When Zn5Ni4Ag (space group P4/mmm, #123) is calculated with r²SCAN, the density of states within about 0.2 eV of the Fermi level is 0.338 states/eV per atom.
When Rb2NaInI4 (space group P2/m) (+1.5% biaxial strain in the (100) plane) is calculated with WC, the computed smallest direct gap is 2.813 eV.
When BiCaBaAsO6 (space group R3, #146) (keeping the BaCaBiSbO6 lattice) is calculated with GGA-PBEsol, the static dielectric constant is 56.0.
When Al4Cu5Ta (space group P4/mmm, #123) (keeping the TaRu5Al4 lattice) is calculated with GGA-PBEsol (remark: without LO-TO splitting), the highest zone-center phonon is 323 cm⁻¹.
When GaNa2LuS4 (space group I-4, #82) is calculated with r²SCAN, the volume is 25.8 Å³ per atom.
We ran optB88-vdW+SOC on ZrHf5O3 (space group P31m, #157) and found that its density of states within about 0.2 eV of the Fermi level is 0.256 states/eV per atom.
When W2GaC (space group R3m) (+2.4% biaxial strain in the (0001) plane, other dimensions held) is calculated with PET-OMAD-S (machine-learned potential), the lowest optical phonon at the zone centre (negative if imaginary) is 101.3 cm⁻¹.
We ran GGA-PBEsol on NiZn3Ru4P4 (space group P-43m, #215) (remark: without LO-TO splitting) and found that its highest zone-center phonon is 398 cm⁻¹.
When InRhPtSc (space group F-43m, #216) is calculated with PBEsol+DMFT, the largest lasting moment of a d shell in the paramagnet is 0.131 μB, the largest instantaneous moment of a d shell is 1.160 μB and the mass enhancement of the quasiparticles is 1.092.
When HfWO5 (space group Amm2) is calculated with r²SCAN (remark: doubtful: the gap is so narrow that the bands may be inverted), the electron effective mass is 0.31 electron masses.
We ran evGW0@r²SCAN on SrTiN2 (space group P4/nmm) and found that its computed smallest direct gap is 2.285 eV. As measured, it has a band gap of 1.63 eV (polycrystal, optical absorption edge).
When MgScY2 (space group P4mm, #99) is calculated with HSE, the formation energy is -0.02 eV per atom.
We ran GGA-PBEsol on RhFeF6 (space group R-3, #148) (remark: doubtful) and found that its hole mass (harmonic mean over directions) is 4.290 m_e.
We ran HSE on ScLiTe2 (space group P-3m1, #164) and found that its bulk modulus is 37 GPa.
We ran HSE on TiAg2BeS4 (space group I-42m, #121) (uniaxial strain ε = -2% along [100]) and found that its computed smallest direct gap is 2.261 eV, its energy relative to the unstrained cell is 1.006 meV/atom and its uniaxial stress, positive in tension is -0.776 GPa.
When hexagonal SnFe3 (uniaxial strain ε = +1% along [1-100]) is calculated with WC, the magnetic moment is 1.74 μB per atom. In experiments on unstrained SnFe3 (P63/mmc), the saturation moment per atom is 1.7 μB (single crystal, 2 K, SQUID magnetometry).
When PbCdSTe (space group Pmm2, #25) is calculated with r²SCAN, the density is 6.572 g/cm³, the mean distance to the nearest neighbour is 2.756 Å, the lattice constant a is 4.418 Å, the lattice constant b is 5.728 Å, the lattice constant c is 4.786 Å and the mean distance from the Pb site to its 4 nearest neighbours is 2.996 Å.
We ran HISS on Cd5Se4Te (space group R3m) and found that its computed band gap is 1.17 eV. When CdSe0.8Te0.2 (alloy, P63mc) is measured, the band gap is 1.56 eV (film, optical absorption).
When GaCoMn2 (space group F-43m, #216) ((111) biaxial strain, ε = +1.6%) is calculated with r²SCAN, the lattice constant a is 5.940 Å, the density is 7.562 g/cm³, the mean distance to the nearest neighbour is 2.521 Å, the shortest distance from Mn to its first shell of neighbours is 2.512 Å, the longest distance from Mn to its first shell of neighbours is 2.592 Å and the strain normal to the (111) plane is -0.838 %. Experiment gives unstrained GaCoMn2 (F-43m) a = 5.869 Å (295 K, powder X-ray diffraction).
We ran AM05 on InZr3 (space group P6_3/mmc, #194) and found that its volume is 21.7 Å³ per atom. In experiments on InZr3 (Pm-3m), the volume is 22.18 Å³/atom (diffraction).
We ran GGA-PBEsol on CdZn2MgS3Se (space group Cm, #8) and found that its volume is 22.1 Å³ per atom.
We ran B3LYP+SOC on HgMgTeSe (space group Pmm2, #25) and found that its computed band gap is 1.18 eV.
When Zn3GaCu2 (space group P-4m2, #115) (keeping the Cu2GaAl3 lattice) is calculated with GGA-PBEsol, the resistivity times mean free path, ρλ (along c) is 7.905 10⁻¹⁶ Ω m².
We ran DFT-LDA on Sc2TeS (space group P6_3/mmc, #194) and found that its lowest optical phonon at the zone centre (negative if imaginary) is 88.47 cm⁻¹.
We ran PET-OMat-S+D3(BJ) (machine-learned potential) on ZnCd2SeTe2 (space group I-4m2, #119) (sheared by +3.6% between the [001] and [100] axes) and found that its energy relative to the unstrained cell is 2.618 meV/atom and its shear stress is 0.792 GPa.
We ran r²SCAN+rVV10 on Sr2Sb2O2S3 (space group C2/m) (-2.4% biaxial strain in the (001) plane) and found that its computed smallest direct gap is 1.561 eV. When unstrained Sr2Sb2O2S3 (P21/c) is measured, the band gap is 2.44 eV (powder, diffuse reflectance).
We ran PET-OMAD-S (machine-learned potential) on In2ZnCu (space group P6_3/mmc, #194) and found that its shear modulus (Hill average) is 7.43 GPa, its Young's modulus (Hill average) is 21.43 GPa, its elastic constant C11 is 101.1 GPa, its elastic constant C12 is 65.66 GPa, its elastic constant C13 is 45.70 GPa and its elastic constant C33 is 63.36 GPa.
When Al2AgO3Cl (space group Cm, #8) is calculated with r²SCAN+D3(BJ) (remark: doubtful: it includes the strain energy of another functional's geometry), the formation energy is -2.36 eV per atom.
We ran PET-OMat-S (machine-learned potential) on Zr6NiInGa (space group P-6) and found that its bulk modulus is 98 GPa.
We ran r²SCAN on GaInTe2 (space group Cm, #8) and found that its formation energy is -0.34 eV per atom.
We ran SevenNet-0 (machine-learned potential) on TiCd6O8 (space group Fm-3m, #225) and found that its longitudinal speed of sound in a polycrystal is 5.090 km/s, its transverse speed of sound in a polycrystal is 2.341 km/s and its elastic Debye temperature is 325.9 K.
We ran GGA-PBEsol on HgPbSrO2ICl (space group Cm, #8) and found that its bulk modulus is 29 GPa.